We ran DFT-PBEsol on AuZn2Pb (P4/mmm) (on the lattice of AuZn2Ga) and found that its reflectance at 589 nm is 80.10 %, its n(589 nm) is 2.470, its imaginary part of the refractive index at 589 nm is 6.132, its n(193 nm) is 0.951 and its imaginary part of the refractive index at 193 nm is 1.855. When Ti2Zr2O (P4/mmm) (-1.6% biaxial strain in the (110) plane) is calculated with DFT-PBEsol, the reflectance at 589 nm is 61.31 %, the n(589 nm) is 3.276, the imaginary part of the refractive index at 589 nm is 3.948, the n(193 nm) is 1.063 and the imaginary part of the refractive index at 193 nm is 1.855. When CrAs (I41md) (on the lattice of VAs) is calculated with DFT-r2SCAN, the reflectance at 589 nm is 47.63 %, the n(193 nm) is 1.706 and the imaginary part of the refractive index at 193 nm is 2.658. When Zr5MoSi4 (P4/m) is calculated with DFT-r2SCAN, the reflectance at 589 nm is 51.72 %, the n(589 nm) is 3.381, the imaginary part of the refractive index at 589 nm is 2.970, the n(193 nm) is 2.167 and the imaginary part of the refractive index at 193 nm is 2.373. When dichromium carbide (Cr2C) (I4/mcm) is calculated with DFT-PBEsol, the reflectance at 589 nm is 64.20 %, the n(589 nm) is 3.553, the imaginary part of the refractive index at 589 nm is 4.356, the n(193 nm) is 2.160 and the imaginary part of the refractive index at 193 nm is 2.679. We ran DFT-r2SCAN on CoNiB2 (Amm2) and found that its reflectance at 589 nm is 55.33 %, its n(589 nm) is 3.517, its imaginary part of the refractive index at 589 nm is 3.330, its n(193 nm) is 1.904 and its imaginary part of the refractive index at 193 nm is 1.900. We ran DFT-PBEsol on MgTiCdGa (Pmmm) (-1.5% biaxial strain in the (010) plane) and found that its reflectance at 589 nm is 48.30 %, its n(589 nm) is 3.217, its imaginary part of the refractive index at 589 nm is 2.666, its n(193 nm) is 0.624 and its imaginary part of the refractive index at 193 nm is 2.477. When ZnIn2SnSb4 (Pmm2) is calculated with DFT-PBEsol, the reflectance at 589 nm is 41.81 %, the n(589 nm) is 3.925, the imaginary part of the refractive index at 589 nm is 1.651, the n(193 nm) is 0.707 and the imaginary part of the refractive index at 193 nm is 2.015. We ran DFT-r2SCAN on UCo2Si2 (P4/nmm) (remark: doubtful: the cell isn't fully relaxed) and found that its reflectance at 589 nm is 53.87 %, its n(589 nm) is 3.387, its imaginary part of the refractive index at 589 nm is 3.181, its n(193 nm) is 2.143 and its imaginary part of the refractive index at 193 nm is 1.878. We ran DFT-PBEsol on In4Al2NAs5 (P3m1) and found that its reflectance at 589 nm is 35.56 %, its n(589 nm) is 3.872, its imaginary part of the refractive index at 589 nm is 0.548, its n(193 nm) is 1.240 and its imaginary part of the refractive index at 193 nm is 2.355. When In3Ga5As7Sb (Pm) is calculated with mBEEF, the reflectance at 589 nm is 38.62 %, the n(589 nm) is 4.038, the n(193 nm) is 1.224 and the imaginary part of the refractive index at 193 nm is 2.457. When Pb2SnZnSe4 (P4/mmm) (on the lattice of Pb2SnZnS4) is calculated with DFT-PBEsol, the reflectance at 589 nm is 57.81 %, the n(589 nm) is 4.572, the imaginary part of the refractive index at 589 nm is 3.508, the n(193 nm) is 1.137 and the imaginary part of the refractive index at 193 nm is 1.963. When CdSnAs2 (Ama2) is calculated with r²SCAN+D3(BJ), the reflectance at 589 nm is 33.33 %, the n(589 nm) is 3.338, the imaginary part of the refractive index at 589 nm is 1.100, the n(193 nm) is 1.253 and the imaginary part of the refractive index at 193 nm is 2.350. In experiments on CdSnAs2 (I-42d), the refractive index is 3.7 (experimental value quoted from a compilation). When Ti3S2SeTe3 (R3) (on the lattice of Hf3S2SeTe3) is calculated with HSE06+D3(BJ), the reflectance at 589 nm is 44.55 %, the n(589 nm) is 2.624, the imaginary part of the refractive index at 589 nm is 2.408, the n(193 nm) is 1.320 and the imaginary part of the refractive index at 193 nm is 1.176. When In4Ga3AlSb8 (P-4m2) is calculated with DFT-PBEsol, the reflectance at 589 nm is 43.10 %, the n(589 nm) is 4.023 and the imaginary part of the refractive index at 193 nm is 2.065. When Hf2ZrN2 (R3m) (at 10 GPa) is calculated with DFT (LDA), the reflectance at 589 nm is 54.13 %, the n(589 nm) is 2.810, the imaginary part of the refractive index at 589 nm is 3.161, the n(193 nm) is 2.333 and the imaginary part of the refractive index at 193 nm is 2.042. When Ba2SrIn3Sn3H3 (R3) is calculated with HSE12, the reflectance at 589 nm is 42.27 %, the n(589 nm) is 4.539, the imaginary part of the refractive index at 589 nm is 0.878, the n(193 nm) is 0.816 and the imaginary part of the refractive index at 193 nm is 1.931. When ZrPtGe2 (P4/nmm) is calculated with TM, the reflectance at 589 nm is 64.36 %, the n(589 nm) is 3.063, the imaginary part of the refractive index at 589 nm is 4.227, the n(193 nm) is 1.697 and the imaginary part of the refractive index at 193 nm is 2.324. We ran SCAN on TaCu (Pm-3m) and found that its reflectance at 589 nm is 52.22 %, its n(589 nm) is 3.084, its imaginary part of the refractive index at 589 nm is 3.023, its n(193 nm) is 1.828 and its imaginary part of the refractive index at 193 nm is 2.412. We ran DFT-r2SCAN on In5BAs6 (Pm) and found that its reflectance at 589 nm is 37.20 %, its n(589 nm) is 3.791, its imaginary part of the refractive index at 589 nm is 1.091, its n(193 nm) is 1.258 and its imaginary part of the refractive index at 193 nm is 2.485. We ran r²SCAN+rVV10 on Ti3Pb (Pm-3m) and found that its reflectance at 589 nm is 56.20 %, its n(589 nm) is 3.072, its imaginary part of the refractive index at 589 nm is 3.387, its n(193 nm) is 1.539 and its imaginary part of the refractive index at 193 nm is 2.609. When SnGeP2 (I-42d) is calculated with DFT-PBEsol, the reflectance at 589 nm is 53.74 %, the n(589 nm) is 3.558, the imaginary part of the refractive index at 589 nm is 3.161, the n(193 nm) is 0.973 and the imaginary part of the refractive index at 193 nm is 2.410. When MgLa2CrO6 (R-3) (-0.8% biaxial strain in the (0001) plane) is calculated with DFT-r2SCAN, the reflectance at 589 nm is 15.44 %, the n(589 nm) is 2.268, the imaginary part of the refractive index at 589 nm is 0.220, the n(193 nm) is 2.388 and the imaginary part of the refractive index at 193 nm is 1.236. When Co5Pd4 (I4/mmm) is calculated with DFT-r2SCAN, the reflectance at 589 nm is 68.18 %, the n(589 nm) is 2.435, the n(193 nm) is 1.041 and the imaginary part of the refractive index at 193 nm is 1.713. We ran DFT-PBEsol on La2Ir3RhGe4 (P-4m2) (at 20 GPa) and found that its reflectance at 589 nm is 51.98 %, its imaginary part of the refractive index at 589 nm is 2.998, its n(193 nm) is 2.133 and its imaginary part of the refractive index at 193 nm is 1.837. We ran DFT-PBEsol on La4NbZrO10 (Amm2) and found that its reflectance at 589 nm is 11.20 %, its n(589 nm) is 1.987, its imaginary part of the refractive index at 589 nm is 0.169, its n(193 nm) is 2.172 and its imaginary part of the refractive index at 193 nm is 1.157. When AgCu2S2O10 (C2/m) is calculated with DFT-r2SCAN (remark: doubtful: two programs disagree under PBEsol), the reflectance at 589 nm is 12.34 %. When Sr2Sc2O5 (P4/mmm) is calculated with HSE06+BSE, the reflectance at 589 nm is 12.20 % and the n(589 nm) is 2.074. When Mg3IrO6 (R-3) (-2% biaxial strain in the (0001) plane) is calculated with OFR2, the reflectance at 589 nm is 30.94 %, the n(589 nm) is 1.527, the imaginary part of the refractive index at 589 nm is 1.568, the n(193 nm) is 1.995 and the imaginary part of the refractive index at 193 nm is 1.353. When LaCu4In (Cmmm) is calculated with DFT-r2SCAN, the reflectance at 589 nm is 58.43 %, the n(589 nm) is 1.666, the imaginary part of the refractive index at 589 nm is 2.987, the n(193 nm) is 0.944 and the imaginary part of the refractive index at 193 nm is 1.921. When PdPt3Al8 (Pm-3m) is calculated with DFT-PBEsol, the reflectance at 589 nm is 83.34 %, the imaginary part of the refractive index at 589 nm is 3.269 and the imaginary part of the refractive index at 193 nm is 1.304. When Co5Cu4 (I4/mmm) is calculated with DFT-PBEsol, the reflectance at 589 nm is 68.53 %, the n(589 nm) is 2.235, the imaginary part of the refractive index at 589 nm is 4.236, the n(193 nm) is 1.139 and the imaginary part of the refractive index at 193 nm is 1.885.